First-principles data

Formula; Symmetry; System; Theory; Remark; Volume per atom [Å³ per atom]; observed
HfMoCu; P4/nmm, tetragonal; -; PET-MAD-S 1.6 (machine-learned potential); -; 16.1; -
LaCuIn3; I4mm, tetragonal; -; r2SCAN+SOC; -; 23.9; -
Ni5Sb; Cmmm, orthorhombic; -; PET-OMat-S (machine-learned potential); -; 12.1; -
HfS3; P21/m; +4.5% uniaxial strain along [010]; PET-OMat-S+D3(BJ) (machine-learned potential); -; 20.2; -
La3YO8; Cm, monoclinic; -; MACE-MPA-0 (machine-learned potential); -; 15.0; -
GaSe; C2/m, monoclinic; -; rev-vdW-DF2; -; 24.8; GaSe (P63/mmc): volume 24.24 Å³/atom (diffraction)
FeGa; Pm-3m, cubic; -; SevenNet-0 (machine-learned potential); -; 12.3; FeGa (R-3m): volume 13.33 Å³/atom (diffraction)
HfTi3N4; Pmmm; -; GFN1-xTB (tight binding); -; 9.4; -
In5BiS2Se2Te5; Cm, monoclinic; -; r2SCAN+D3(BJ); -; 29.9; -
MgHf2N; C2/m, monoclinic; -; PET-OMAD-S (machine-learned potential); -; 16.7; -
AgAlSiO4; I-4, tetragonal; -; r2SCAN; -; 13.6; -
HfPdCoSi2; I-4m2, tetragonal; -; LAK; -; 14.7; -
MgZnSe2; R-3m, rhombohedral; -; PBEsol; -; 19.3; -
LaLuCo2Si2; Imma, orthorhombic; -; MACE-MPA-0 (machine-learned potential); doubtful: it relaxed to a cell whose proportions differ from the given one's by over 8%; 18.2; -
zincblende BeSe; F-43m, cubic; (001) biaxial strain, ε = -1.5%; LDA; -; 16.2; -
ZrTiTa4Mo6; C2/m, monoclinic; -; r2SCAN; -; 16.8; -